First-principles data

MACE-MPA-0 (machine-learned potential) predicts that V2TaSn [No. 63] has a mean atomic volume of 16.7 Å^3/atom.
HSE06 predicts that ordered CdS0.6Se0.4 [No. 119] (uniaxially strained by +1% along [001]) has a mean atomic volume of 26.9 Å^3/atom.
PBEsol predicts that KMg4Sb3 [No. 166] ((0001) biaxial strain, ε = +1%) has a mean atomic volume of 30.3 Å^3/atom.
MACE-MPA-0 (machine-learned potential) gives Ag2ZnPbTe4 [I-42m] a mean atomic volume of 33.9 Å^3/atom.
PBEsol gives MgLa2 [No. 63] ((001) biaxial strain, ε = -0.5%) a mean atomic volume of 31.3 Å^3/atom.
OFR2 predicts that TaMoRu3Rh3 [P-6m2] has a mean atomic volume of 14.1 Å^3/atom.
r2SCAN+rVV10 predicts that Mg2NiO3 [No. 71] (uniaxially strained by -0.5% along [100]) has a mean atomic volume of 9.1 Å^3/atom.
r2SCAN+D3(BJ) predicts that LiBeAs [No. 187] has a mean atomic volume of 13.9 Å^3/atom. In the lab, LiBeAs (P4/nmm) shows a volume of 14.57 Å³/atom (diffraction).
PET-OMAD-S (machine-learned potential) gives Pb2SbI [R-3m] a mean atomic volume of 34.6 Å^3/atom.
rev-vdW-DF2 predicts that TlCl [No. 63] has a mean atomic volume of 30.2 Å^3/atom. When TlCl (Pm-3m) is measured, the volume is 29.68 Å³/atom (diffraction).
AM05 predicts that KNa2ZnH5 [Immm] has a mean atomic volume of 13.0 Å^3/atom.
MS1 gives W3B2 [P4/mbm] a mean atomic volume of 11.4 Å^3/atom.
PBEsol gives Ta3Ag2Au [C2/m] a mean atomic volume of 16.9 Å^3/atom.
PET-OMAD-S+D3(BJ) (machine-learned potential) gives ordered Mg0.2Cd0.8Se [No. 82] a mean atomic volume of 26.8 Å^3/atom.
LDA predicts that cubic In2Ge2O7 has a mean atomic volume of 10.3 Å^3/atom. In the lab, In2Ge2O7 (C2/m) shows a volume of 12.73 Å³/atom (300 K, diffraction).
HSE06 predicts that LiIrS2 [No. 164] has a mean atomic volume of 15.8 Å^3/atom.
PET-OMAD-S (machine-learned potential) predicts that Ag3Au5 [Amm2] has a mean atomic volume of 16.8 Å^3/atom.
vdW-DF-cx predicts that Al3P2Sb [No. 115] has a mean atomic volume of 23.7 Å^3/atom.
HSEsol predicts that TiRu4Al3 [No. 139] has a mean atomic volume of 13.2 Å^3/atom.
PET-OMat-S (machine-learned potential) predicts that Sc5Co4Pd [P4/mmm] has a mean atomic volume of 15.8 Å^3/atom.
BEEF-vdW predicts that Sr2AlNbO6 [No. 87] (uniaxially strained by -2.4% along [110]) (remark: doubtful) has a mean atomic volume of 12.1 Å^3/atom.
BEEF-vdW predicts that ZrWSn2Se8 [No. 12] has a mean atomic volume of 27.8 Å^3/atom.
PET-MAD-S 1.6 (machine-learned potential) gives Ti4CN2 [No. 119] a mean atomic volume of 11.0 Å^3/atom.
optB86b-vdW predicts that WIr5 [Cmmm] has a mean atomic volume of 14.6 Å^3/atom.